Simulation summary

optB88-vdW run on trigonal Al4In2N3Sb3 (space group #156) finished: electronic DOS in a window of about ±0.4 eV centered on the Fermi energy = 0.269 states/eV per atom
DFT-LDA run on trigonal N2PV6 (space group #162), P-31m chemical order, 33% hetero-pairs finished: electronic DOS in a window of about ±0.4 eV centered on the Fermi energy = 0.782 states/eV per atom, ΔE vs. P312 order = -23.25 meV per atom
r2SCAN meta-GGA run on VRu2IrO8 (space group Imm2), at 10 GPa finished: electronic DOS in a window of about ±0.4 eV centered on the Fermi energy = 0.453 states/eV per atom
DFT (PBEsol) run on spinel cobalt orthogermanate finished: electronic DOS in a window of about ±0.4 eV centered on the Fermi energy = 0.635 states/eV per atom, degree of spin polarisation around E_F = -96.47 %, maximum local spin moment = 2.568 μ_B [measured: ordered moment = 3.2 μB (cubic, for Co, 4.2 K)]
DFT (PBE) run on Ti2Ni (space group Fd-3m), +2.4% uniaxial strain along [001] finished: electronic DOS in a window of about ±0.4 eV centered on the Fermi energy = 1.480 states/eV per atom
DFT (PBEsol) run on monoclinic C5Nb6, biaxial ε_∥ = +2.4%, (001) plane finished: electronic DOS in a window of about ±0.4 eV centered on the Fermi energy = 0.356 states/eV per atom, energy difference ΔE with respect to the unstrained lattice = 19.60 meV per atom, average in-plane stress (tensile positive) = 11.06 GPa
WC run on Ba2LaCu3O7 (space group Pmmm), -1.6% biaxial strain in the (001) plane (remark: doubtful) finished: electronic DOS in a window of about ±0.4 eV centered on the Fermi energy = 0.336 states/eV per atom
BLYP run on trigonal Se3Te5V2W2 (space group #156), constrained to the W2Mo2Se3Te5 lattice finished: electronic DOS in a window of about ±0.4 eV centered on the Fermi energy = 0.340 states/eV per atom, degree of spin polarisation around E_F = -20.19 %, maximum local spin moment = 1.014 μ_B
DFT (PBE) run on pyrite-type palladium diantimonide finished: electronic DOS in a window of about ±0.4 eV centered on the Fermi energy = 0.374 states/eV per atom
optB88-vdW run on orthorhombic MoReS3Se (space group #25), ε_[010] = +1.6%, uniaxial finished: electronic DOS in a window of about ±0.4 eV centered on the Fermi energy = 0.439 states/eV per atom
DFT (PBE) run on orthorhombic MgO4V2 (space group #74), applied [100]–[001] shear of +1.5% finished: electronic DOS in a window of about ±0.4 eV centered on the Fermi energy = 0.425 states/eV per atom, degree of spin polarisation around E_F = 92.40 %, maximum local spin moment = 2.028 μ_B, energy difference ΔE with respect to the unstrained lattice = 0.617 meV per atom, σ_shear = 1.237 GPa [measured: unstrained MgO4V2 (tetragonally distorted spinel, I-4m2): ordered moment = 0.47 μB (for V, neutron diffraction)]
DFT (PBEsol) run on hexagonal chromium nitride (CrN) (space group #186), constrained to the MoN lattice (remark: doubtful) finished: electronic DOS in a window of about ±0.4 eV centered on the Fermi energy = 0.759 states/eV per atom